Simulation summary

LaAgO2 in R-3m by HSEsol -> calculated smallest direct gap 4.312 eV
ScTaO4 in Cmc21 by LDA (remark: doubtful: it includes the strain energy of another functional's geometry) -> energy of formation -3.42 eV/atom
hexagonal ordered Ge₀.₅Si₀.₅O₂ in P6₃mc by MACE-MPA-0 (machine-learned potential) -> energy of formation -2.32 eV/atom
orthorhombic ordered Hf₀.₂₅Zr₀.₂₅Ti₀.₅Se₂ in Amm2 by PBE (remark: doubtful) -> density of states within about 0.4 eV of the Fermi level 0.322 states/eV per atom
In2GaAlO6 in P-6m2 by MACE-MPA-0 (machine-learned potential) (remark: without LO-TO splitting) -> top optical phonon 685 cm-1
tetragonal hafnium tungsten cobalt silicide (HfWCoSi₂) in I4̄m2, (001) in-plane biaxial strain of -1.5% by PBEsol -> volume 14.5 Å³/atom
monoclinic titanium tantalum niobium nitride (TiTa₂NbN₄) in P2/m by r2SCAN -> density of states within about 0.2 eV of the Fermi level 0.426 states/eV per atom
rhombohedral LaO₆SbZn₂ in R3̄ by GW (G₀W₀@PBEsol) -> calculated band gap 4.48 eV
bismuth(III) telluride (Bi₂Te₃), ultrathin sheet, +3% uniaxial strain along the shortest lattice vector, other dimensions fixed by HSE06@PBE -> calculated smallest direct gap 1.665 eV
tetragonal Fe-Pt-Ni compound Fe₂Pt₂Ni₃ in I4/mmm by PBE -> lattice constant a 2.668 Å, lattice constant c 25.04 Å, density 12.63 g/cm³, mean distance to the nearest neighbour 2.562 Å
monoclinic ordered ZnSn₀.₅Ge₀.₅O₃ in C2/m, +2% [001] uniaxial strain, lateral dimensions fixed by r2SCAN -> mean electron mass 0.24 m_e
monoclinic Ta-W-Mo compound TaW₂Mo₃ in Pm, under uniaxial strain of +1.5% in the [100] direction by r2SCAN -> density of states within about 0.2 eV of the Fermi level 0.407 states/eV per atom
Bi₂SeTe₂, ultrathin sheet by r2SCAN (remark: doubtful) -> electron affinity 4.80 eV
trigonal ordered Sc₀.₅Al₀.₅N in P3m1, under uniaxial strain of -0.75% in the [0001] direction by HSE06 -> calculated band gap 4.52 eV
Ti2Ni2Cu2Al9 in P3m1 by PET-OMat-S (machine-learned potential) (remark: without LO-TO splitting) -> top optical phonon 381 cm-1
cubic lead titanium oxide in Pm3̄m by LAK -> volume 12.5 Å³/atom; vs experimental value: PbTiO3 (P4mm): volume = 12.66 Å³/atom (90 K, diffraction)
NaSb in F-43m by PET-OMat-S (machine-learned potential) -> volume 46.7 Å³/atom; vs experimental value: NaSb (P21/c): volume = 29.80 Å³/atom (diffraction)
rhombohedral iron cobalt lead silicide (Fe₂Co₄PbSi) in R3̄m, (0001) in-plane biaxial strain of -1% by PET-OMat-S (machine-learned potential) -> energy relative to the unstrained cell 2.029 meV/atom, mean in-plane stress, positive in tension -2.556 GPa
monoclinic tantalum vanadium oxide (Ta₃VO₁₀) in Pm by PET-OMAD-S (machine-learned potential) -> volume 13.3 Å³/atom
monoclinic hafnium titanium tantalum silicide (HfTi₂TaSi₈) in Pm, at 2 GPa by r2SCAN -> longest distance from Ta to its first shell of neighbours 2.809 Å, change in volume -1.400 %
monoclinic AsB₂N in C2/m, at the lattice parameters of B₂NP by rev-vdW-DF2 (remark: doubtful: the cells may differ in a second way, such as a distortion that only some of them made, so their differences needn't come from the stated change) -> density of states within about 0.2 eV of the Fermi level 0.297 states/eV per atom
orthorhombic yttrium monoaluminate (YAlO₃) in Imma, at the lattice parameters of LaAlO₃ by PBEsol -> calculated band gap 4.19 eV
Ti2PSn in P63/mmc by rSCAN -> density of states within about 0.2 eV of the Fermi level 0.783 states/eV per atom
rhombohedral ordered In₀.₇₅Al₀.₂₅P in R3m, (0001) in-plane biaxial strain of +2% by PBEsol (remark: doubtful) -> static permittivity 13.8